Calculations on Al₂Ga₄P₃N₃ (space group Pm) with PET-OMat-S (machine-learned potential) yield a lowest zone-centre optic mode frequency (negative when imaginary) of 64.28 cm^-1.
Calculations on Cu3Co2Ni (space group P-3m1) with EAM (force field) yield a C11 of 202.4 GPa, a C12 of 83.35 GPa, a C13 of 47.71 GPa, a C33 of 239.2 GPa and a C44 of 24.29 GPa.
Calculations on 3C-SiC (space group F-43m) with rSCAN (remark: doubtful: it includes the strain energy of another functional's geometry) yield a total energy with respect to the P63mc structure (form 1) of -0.14 meV atom⁻¹.
With PBEsol, we obtain for ordered Al₀.₄Sc₀.₆N (space group Immm) (remark: doubtful) an electron band mass of 0.34 m₀.
Calculations on 1T-hafnium diselenide ((0001) plane strained biaxially by +1%, remaining dimensions unchanged) with HSE06 yield a calculated minimum direct energy gap of 2.088 eV. In experiments on unstrained HfSe2 (1T, P-3m1), the smallest direct gap is 2.02 eV (reflectivity).
With PBE, we obtain for MgCo3C2 (space group P6422) a formation energy per atom of 0.06 eV/atom.
Calculations on full-Heusler SnRh₂Mn with revPBE+SOC yield a density of states N(E) averaged over approximately EF ± 0.2 eV of 0.490 states/eV per atom, a mean carrier speed at the Fermi energy of 3.818 10⁵ m/s and a max. atomic spin moment ms of 3.827 μ_B.
Calculations on PtP2 (space group Pa-3) (on the lattice of PtAs2) with r2SCAN yield a Poisson's ratio (Voigt–Reuss–Hill average) of 0.091, a longitudinal sound velocity vl (polycrystalline) of 5.135 km/s, a vt (polycrystal) of 3.445 km/s and a ΘD (elastic) of 426.8 K.
With PBE, we obtain for HfTiO2 (space group P321) a density of states N(E) averaged over approximately EF ± 0.4 eV of 0.133 states/eV per atom.
Calculations on Ga2AlAs3 (space group P3m1) (-2.4% biaxial strain in the (10-10) plane) with PBE+D4 yield an E(ε) − E(0) of 12.44 meV atom⁻¹ and a mean biaxial stress (tension positive) of -3.735 GPa.
Calculations on Co₇Mo₃Nb₃ (space group R3m) ([0001] axis strained uniaxially by -2%) with r2SCAN yield a density of states N(E) averaged over approximately EF ± 0.4 eV of 1.113 states/eV per atom, an E(ε) − E(0) of 7.024 meV atom⁻¹ and a uniaxial tensile stress (negative in compression) of -8.829 GPa.
Calculations on KBr (space group P63/mmc) with r²SCAN+D4 yield a volume per atom of 44.3 Å³ per atom. In experiments on KBr (Fm-3m), the volume is 35.69 Å³/atom (diffraction).
Calculations on 1T'-tantalum ditelluride ((001) in-plane biaxial strain of -1.5%) with rev-vdW-DF2 yield a density of states N(E) averaged over approximately EF ± 0.2 eV of 0.352 states/eV per atom, an E(ε) − E(0) of 4.219 meV atom⁻¹ and a mean biaxial stress (tension positive) of -1.788 GPa.
Calculations on MgSiBi₂ (space group P3m1) with PBEsol yield a calculated band gap of 0.00 eV.
Calculations on Zr₂BiRbO₆ (space group P4/mmm) with optB88-vdW yield a calculated minimum direct energy gap of 2.549 eV.
With PET-OMat-S (machine-learned potential), we obtain for TiCoNiSi2 (space group I-4m2) a C44 of 66.90 GPa.